Simulation summary

[PBEsol] CsRbPtC2 (cesium rubidium platinum carbide) (space group P3m1, no. 156): theoretical E_g (direct) = 1.183 eV
[rSCAN] CaGeCl4 (space group C2/m, no. 12): effective mass of electrons = 0.68 m₀
[HSE06] CaRuC (space group P4/nmm), at 4.5 GPa: theoretical band gap = 0.0 eV
[r2SCAN] Ta8Si (tantalum silicide) (space group I4/mmm, no. 139) (remark: doubtful: the cell is unstable against strain in DFT): elastic stiffness constant C11 = 215.0 GPa, elastic stiffness constant C12 = 236.9 GPa, elastic stiffness constant C13 = 164.1 GPa, elastic stiffness constant C33 = 278.2 GPa, elastic stiffness constant C44 = 93.90 GPa
[LDA] C4F6 (space group R-3m, no. 166) (remark: doubtful): effective mass of electrons = 4.01 m₀
[HSE06] Cd4Zn2Se5Te (space group P3m1): theoretical band gap = 0.8 eV
[SevenNet-0 (machine-learned potential)] Co2Ni (space group C2/m) (remark: without LO-TO splitting): highest phonon wavenumber at q = 0 (without LO–TO splitting) = 260 cm^-1
[RPA@r2SCAN] verbeekite (palladium diselenide): ΔE vs. 1T structure = -27.69 meV per atom
[PBEsol] AlGeP (space group P3m1, no. 156): atomic volume = 21 A^3/atom
[Stillinger-Weber (force field)] mercuric sulfide (space group R3m, no. 160): atomic volume = 25 A^3/atom [observed: HgS (F-43m): volume = 25.05 Å³/atom (diffraction)]
[r2SCAN] iron(II) tantalate (space group P42/mnm, no. 136): magnetic moment = 0.4 μ_B/atom
[PET-MAD-S 1.6 (machine-learned potential)] Na4Cd4P2BiSb (space group Pm), +2.25% shear strain between [100] and [010]: strain energy E_s = 0.947 meV per atom, shear stress component = 0.510 GPa
[OFR2] Ag4Cu3Al (space group I4/mmm): atomic volume = 14 A^3/atom
[LDA] Cu-Co compound CuCo (space group Pmma, no. 51): theoretical band gap = 0.0 eV
[HSE06] Ag2ZnGeS2Se2 (space group Fmm2): theoretical E_g (direct) = 1.066 eV
[MS-B86bl] Ti-Rh compound TiRh7 (space group Fm-3m, no. 225), +2% (110) biaxial strain (remark: doubtful: the k-mesh, or the interpolation on it, may be too coarse): density of states N(E) averaged over approximately E_F ± 0.2 eV = 0.878 states/eV per atom
[r2SCAN] Pd-Au-In compound Pd4AuIn (space group C2/m, no. 12): atomic volume = 16 A^3/atom
[HSE06] A15 Ta3Au (space group Pm-3n): formation energy from the elements = -0.1 eV per atom
[MACE-MPA-0 (machine-learned potential)] InNi4 (space group Immm) (remark: doubtful: it relaxed to a cell whose proportions differ from the given one's by over 8%): lowest q = 0 optical phonon frequency ν_opt (minus sign if imaginary) = 103.3 cm^-1
[r2SCAN+D3(BJ)] C5FeO5 (space group C2/c, no. 15): effective mass of electrons = 3.87 m₀
[PBEsol] ZnSbAs (space group P3m1, no. 156): density of states N(E) averaged over approximately E_F ± 0.2 eV = 0.378 states/eV per atom, Hill-averaged shear modulus G_H = 32.91 GPa, modulus of elasticity (Hill average) = 85.17 GPa, elastic stiffness constant C11 = 114.5 GPa, elastic stiffness constant C12 = 40.28 GPa, elastic stiffness constant C13 = 54.82 GPa
[PBEsol] CrRu2Ir6 (space group C2/m), +1.6% biaxial strain in the (001) plane: atomic volume = 14 A^3/atom
[r2SCAN] defect pyrochlore lead metastannate, pressure: 6 GPa: atomic volume = 14 A^3/atom [observed: PbSnO3 (Fd-3m) at ambient pressure: volume = 15.39 Å³/atom (diffraction)]
[MACE-MPA-0 (machine-learned potential)] Pt-Pd-Cu compound PtPd2Cu9 (space group I4/mmm, no. 139), ordered I4/mmm structure with 67% unlike-atom pairs: formation energy from the elements = -0.1 eV per atom